Simulation summary

formula & symmetry & measured & theory & remark & largest on-site spin moment [μ_B] \\
\hline
alpha-NaMnO2 & C2/m & ordered moment 2.92 μB (for Mn, neutron powder diffraction) & HSE & not the ground state; doubtful: differences from other cells or methods may come from unequal k-meshes, smearings or other settings & 3.328 \\